Computed values

formula  space group  case  observed  functional  remark  result
HfZrC2  #123  -  -  DFT-PBEsol  -  density 9.760 g/cm³; mean distance to the nearest neighbour 2.320 Å
Mn  #225  -  -  DFT-PBE  -  density of states at the Fermi level 1.452 states/eV per atom; mean Fermi velocity 4.244 10⁵ m/s
KF  Fm-3m  at 10 GPa  -  DFT-r2SCAN  -  mean electron mass 0.52 m_e
Ga5AlP6  Pm  +3% biaxial strain in the (001) plane, other dimensions held  -  HSE06@PBE  -  calculated smallest direct gap 2.124 eV
SnZnTe2  -  nanosheet  -  GLLB-SC  -  mean electron mass 0.34 m_e
petedunnite (CaZnSi2O6)  #15  +1.5% shear deformation between [100] and [010]  -  DFT-r2SCAN  -  mean distance to the nearest neighbour 1.728 Å; shortest distance from O to its first shell of neighbours 1.590 Å; longest distance from O to its first shell of neighbours 1.688 Å
Sc3Ga2AlN6  Cm  -  -  DFT-PBEsol  -  mean electron mass 0.32 m_e
Cu2NiSn  F-43m  -  Cu2NiSn (Fm-3m): volume = 13.26 Å³/atom (diffraction)  DFT-PBE  -  volume 14.0 Å³/atom
CdHgSSe  #156  +0.75% uniaxial strain parallel to [11-20]  -  DFT-PBE  -  lowest optical phonon at the zone centre (negative if imaginary) 27.99 cm⁻¹
anatase-type ZrO2  I41/amd  -  ZrO2 (baddeleyite, P21/c): formation enthalpy = -1100.6 kJ/mol  DFT-PBEsol  -  energy of formation -3.47 eV/atom
karrooite (MgTi2O5)  -  biaxial ε_∥ = +1%, (001) plane  unstrained MgTi2O5 (pseudobrookite, Cmcm): band gap = 3.4 eV  DFT-PBE  -  calculated smallest direct gap 2.772 eV
HfZr4V2N7  #8  -  -  PET-MAD-S 1.6 (machine-learned potential)  without LO-TO splitting  top optical phonon 567 cm-1
TaMo  #65  -  -  DFT-r2SCAN  -  density of states within about 0.2 eV of the Fermi level 0.717 states/eV per atom
In2GaAlP4  P3m1  P3m1 order with 10% unlike pairs  Al0.25Ga0.25In0.5P (alloy, F-43m): band gap = 2.25 eV (disordered alloy, at direct-indirect crossover composition)  HSE06@PBE  -  calculated band gap 1.37 eV
TiTaGe2  #25  biaxial ε_∥ = +1.2%, (001) plane  -  DFT-PBE  -  density of states within about 0.2 eV of the Fermi level 0.448 states/eV per atom; mean Fermi velocity 6.137 10⁵ m/s
HgTe  #154  -  HgTe (F-43m): volume = 33.85 Å³/atom (diffraction)  DFT (LDA)  doubtful: it relaxed to a cell whose proportions differ from the given one's by over 8%  volume 26.6 Å³/atom
Pb3MgSnS5  I4mm  +3% biaxial strain in the (100) plane  -  DFT-PBEsol  -  energy relative to the unstrained cell 11.46 meV/atom; mean in-plane stress, positive in tension 2.353 GPa
NiSb  #225  -  NiSb (hexagonal, P63/mmc): density = 8.74 g/cm³ (298 K)  DFT-r2SCAN  -  density 8.420 g/cm³; mean distance to the nearest neighbour 2.611 Å; lattice constant a 5.221 Å; shortest distance from Ni to another atom 2.611 Å
Cd6S3Se2Te  #8  -  -  PET-OMat-S (machine-learned potential)  without LO-TO splitting  top optical phonon 252 cm-1
MoPAs  #8  -  -  SevenNet-0 (machine-learned potential)  -  energy of formation -0.44 eV/atom
wurtzite MgO  P63mc  -  MgO (periclase, Fm-3m): formation enthalpy = -601.24 kJ/mol, or -3.1157 eV/atom (298.15 K)  r2SCAN+D3(BJ)  -  energy of formation -2.89 eV/atom
Na3AgCr2O6  #182  -  -  DFT-r2SCAN  -  net moment 0.33 μB/atom
BaSnTe2  #166  -  -  revPBE  -  energy of formation -1.08 eV/atom
CdHgTe2  #156  -  -  Stillinger-Weber (force field)  -  elastic constant C44 15.42 GPa; Poisson's ratio (Hill average) 0.323; longitudinal speed of sound in a polycrystal 3.060 km/s; transverse speed of sound in a polycrystal 1.566 km/s; elastic Debye temperature 161.5 K